Calculated properties

formula  symmetry  system  theory  remark  result  expt.
Mg2 S1 Se1  No. 123  -1.5% [110] uniaxial strain  GW (G₀W₀@PBE)  -  calculated bandgap 3.43 eV  -
SnGeO4  P21/c  -0.8% biaxial strain in the (001) plane  PET-MAD-S 1.6 (machine-learned potential)  -  frequency of the lowest Γ-point optical mode (negative values denote imaginary frequencies) 64.49 1/cm  -
F3 Li2 Na1  No. 11  -  PW91  doubtful: it includes the strain energy of another functional's geometry  ΔE$_f$ -2.85 eV/atom  -
S1 Te1 W1  -  nanosheet  Stillinger-Weber (force field)  -  mean in-plane stiffness (2D Young's modulus) 93.41 N/m  -
Br3 Li6 N1  No. 225  under 8 GPa  GW (G₀W₀@PBE)  -  calculated bandgap 3.89 eV  -
Au1 In1 Sb2  No. 156  -  PET-OMat-S (machine-learned potential)  without LO-TO splitting  highest Γ-point phonon frequency 162 1/cm  -
SiS2-type beryllium bromide  -  -1.2% [001] uniaxial strain  DFT (LDA)  -  mean atomic volume 24.0 Å³ per atom  unstrained BeBr2 (Ibam): volume 26.77 Å³/atom (diffraction)
orthorhombic nickel germanide  -  -  DFT-PBEsol  -  maximum first-shell bond length around germanium 2.486 Å  -
C1 N3 Ti8  No. 10  under 9 GPa  DFT (r2SCAN)  -  mean atomic volume 12.0 Å³ per atom  -
tetragonal zirconia  -  -  optB88-vdW  -  frequency of the lowest Γ-point optical mode (negative values denote imaginary frequencies) 91.02 1/cm  -
L12 LuAl$_3$  -  lattice fixed to that of LuGa$_3$  rev-vdW-DF2  -  ν$_H$ 0.180; isotropic aggregate V$_P$ 5.249 km/s; polycrystalline transverse sound velocity 3.277 km/s; Debye temperature Θ$_D$ from the average sound velocity 407.6 K  -
HfZr2TiO8  I-4  +1% biaxial strain in the (001) plane  MACE-MPA-0+D3(BJ) (machine-learned potential)  -  mean atomic volume 11.3 Å³ per atom  -
B6 Fe21 In2  No. 225  -  DFT-PBE  -  maximum spin magnetic moment on a single atom 2.680 μ_B  -
As1 Ga6 N5  No. 157  biaxial ε$_∥$ = -0.8%, (0001) plane  DFT-PBE  -  strain along the (0001) plane normal 0.358 %  -
cubic gallium arsenide  -  biaxial ε$_∥$ = +0.75%, (110) plane  DFT (LDA)  -  calculated bandgap 0.29 eV  unstrained GaAs (F-43m): band gap 1.4 eV (300 K)
NdGa  Cmcm  +2% biaxial strain in the (010) plane  DFT-PBE  -  mean atomic volume 27.5 Å³ per atom  unstrained NdGa (Cmcm): volume 26.04 Å³/atom (diffraction)
Co4SiGe3  R3  +3% biaxial strain in the (0001) plane  PET-OMat-S (machine-learned potential)  -  E$_{strained}$ − E$_{unstrained}$ 20.29 meV per atom; mean in-plane stress (negative in compression) 8.556 GPa  -
Hf2 O10 V2 Zr1  No. 160  -  PET-OMat-S (machine-learned potential)  without LO-TO splitting  highest Γ-point phonon frequency 623 1/cm  -
Al2PAs  R3m  at 2 GPa  DFT-PBE  -  a-axis lattice constant 3.938 Å; unit cell dimension c 19.30 Å; ρ$_{calc}$ 3.072 g/cc; average nearest-neighbour interatomic distance 2.390 Å; min. P–1NN distance 2.367 Å; maximum first-shell bond length around phosphorus 2.393 Å  -
sodium germanate  No. 36  -  DFT (r2SCAN)  -  mean atomic volume 13.7 Å³ per atom  volume 13.78 Å³/atom (diffraction)
TaNbSSe3  P3m1  +3% biaxial strain in the (0001) plane, other dimensions held  PBE+D3(BJ)  doubtful  DOS near E$_F$ (about ±0.4 eV) 0.703 states/eV per atom  -
Pd1 S1 Se1  No. 29  -  r²SCAN+rVV10  doubtful: it includes the strain energy of another functional's geometry  ΔE$_f$ -0.35 eV/atom  -
La1 Ru1 Si1  No. 129  ε$_{biax}$ = -4.5% in the (001) plane, all other strains zero  DFT-PBEsol  -  frequency of the lowest Γ-point optical mode (negative values denote imaginary frequencies) 103.3 1/cm  -
strontium magnesium tungstate  No. 87  biaxial ε$_∥$ = +2%, (001) plane  PET-OMat-S (machine-learned potential)  -  mean atomic volume 13.2 Å³ per atom  -
Nb1 S3 Se1 W1  -  nanosheet  DFT (r2SCAN)  -  DOS near E$_F$ (about ±0.2 eV) 0.399 states/eV per atom  -
Hf1 O7 Sr3 Ti1  No. 107  -  CHGNet 0.3.0 (machine-learned potential)  -  mean atomic volume 14.2 Å³ per atom  -
Co1 Cu2 Ti1  No. 99  -  MACE-MPA-0 (machine-learned potential)  -  frequency of the lowest Γ-point optical mode (negative values denote imaginary frequencies) 140.7 1/cm  -
AlTa3  R-3m  -  BLYP  -  calculated bandgap 0.00 eV  AlTa3 (phase not stated): band gap 0 eV (metallic, no gap)
Ga3 In1 N4  No. 6  +1% [010] uniaxial strain  DFT-PBE  -  a-axis lattice constant 5.375 Å; cell length b 3.334 Å; unit cell dimension c 5.735 Å; ρ$_{calc}$ 6.141 g/cc; average nearest-neighbour interatomic distance 1.988 Å; min. Ga–1NN distance 1.927 Å  -
titanium dioxide (anatase)  -  +1% [110] uniaxial strain  hybrid DFT (HSE06)  -  calculated bandgap 3.56 eV  unstrained TiO2 (anatase, I41/amd): band gap 3.2 eV
RuPtPd2Si4  Pm  -  BLYP  -  mean atomic volume 15.9 Å³ per atom  -
Bi1 Ga1 Ge1 Se4  No. 119  -  DFT-PBEsol  -  ρ$_{calc}$ 6.368 g/cc; average nearest-neighbour interatomic distance 2.596 Å; a-axis lattice constant 5.648 Å; unit cell dimension c 10.91 Å; ⟨d⟩ from the Ga site to its 6 NNs 2.718 Å  -